Computed values

We ran PBE+U on HfCo₅La₃O₁₄ [P1] and found that its largest single-site spin moment (m_max) is 3.010 Bohr magnetons.
We ran r2SCAN meta-GGA on VCuCa₂F₁₀ [P-1] and found that its largest single-site spin moment (m_max) is 0.970 Bohr magnetons.
When MnHfSr₂O₆ [P4/mmm] (same cell size and shape as Sr₂HfTiO₆) is calculated with WC, the largest single-site spin moment (m_max) is 2.688 Bohr magnetons.
We ran PBE+U on Ni₇Hg₃Ba₂O₁₄ [C2/m] and found that its largest single-site spin moment (m_max) is 1.290 Bohr magnetons.
When AlCoLiF₆ [P-31c] is calculated with r2SCAN meta-GGA, the largest single-site spin moment (m_max) is 2.790 Bohr magnetons.
When a sheet of MnBr2 is calculated with revPBE (remark: not the ground state), the largest single-site spin moment (m_max) is 4.463 Bohr magnetons.
When Mn4Se3Te [Pmm2] (-3.6% uniaxial strain along [100]) is calculated with r²SCANh, the largest single-site spin moment (m_max) is 4.373 Bohr magnetons.
When RuEu₂Si₃ [P6/mmm] is calculated with PBE+U, the largest single-site spin moment (m_max) is 6.700 Bohr magnetons.
When Bi₂Fe₆Ca [P3m1] is calculated with DFT (PBE), the largest single-site spin moment (m_max) is 2.720 Bohr magnetons.
We ran PBE+U on TlEu₄Mg [Fmmm] and found that its largest single-site spin moment (m_max) is 6.850 Bohr magnetons.
We ran r2SCAN meta-GGA on Pb5HfV4O15 [Pmm2] and found that its largest single-site spin moment (m_max) is 1.010 Bohr magnetons.
We ran r²SCANh on MgMnSe2 [P-4m2] (at 0.5 GPa) and found that its largest single-site spin moment (m_max) is 4.414 Bohr magnetons.
When CsMnI3 [P63/mmc] (+3% biaxial strain in the (0001) plane, other dimensions held) is calculated with DFT (PBEsol), the largest single-site spin moment (m_max) is 4.329 Bohr magnetons. Experiment gives unstrained CsMnI3 (P63/mmc) an ordered moment of 3.7 μB (powder, for Mn, neutron diffraction).
When Cr₂K₂Sb₂O₇ [C2/m] is calculated with r2SCAN meta-GGA, the largest single-site spin moment (m_max) is 2.680 Bohr magnetons.
We ran r2SCAN meta-GGA on Cr₂MnAs₂O₁₀ [Fddd] and found that its largest single-site spin moment (m_max) is 4.620 Bohr magnetons.
When AlMnBa₂O₅ [Imma] is calculated with r2SCAN meta-GGA, the largest single-site spin moment (m_max) is 3.850 Bohr magnetons.
We ran DFT (PBEsol) on CdMnS2 [P-3m1] (remark: not the ground state) and found that its largest single-site spin moment (m_max) is 4.138 Bohr magnetons.
We ran PBE+U on SnNi₄GeO₈ [F-43m] and found that its largest single-site spin moment (m_max) is 1.780 Bohr magnetons.
We ran DFT (PBE) on Na₂H₄NiSe₂O₁₀ [P-1] (biaxially strained by -2% in the (100) plane) and found that its largest single-site spin moment (m_max) is 1.602 Bohr magnetons, its energy difference ΔE with respect to the unstrained lattice is 2.664 meV per atom and its mean in-plane stress (negative in compression) is -1.656 GPa.
We ran PBE+U on Hg₂MnNaF₇ [Imma] and found that its largest single-site spin moment (m_max) is 4.690 Bohr magnetons.
When CuBaB₂O₅ [C2] (biaxially strained by +4.5% in the (001) plane) is calculated with SCAN, the largest single-site spin moment (m_max) is 0.691 Bohr magnetons.
When MnNbO4 [Cmmm] is calculated with r2SCAN meta-GGA (remark: not the ground state), the largest single-site spin moment (m_max) is 3.674 Bohr magnetons.
We ran SCAN on Nb₃CrS₆ [P6₃22] (opposite spins on successive (0001) layers) and found that its largest single-site spin moment (m_max) is 2.766 Bohr magnetons.
We ran PBEsol+U on Cr₂MnO₄ [F-43m] (under biaxial strain of +2% in the (001) plane, other dimensions fixed) and found that its largest single-site spin moment (m_max) is 4.589 Bohr magnetons.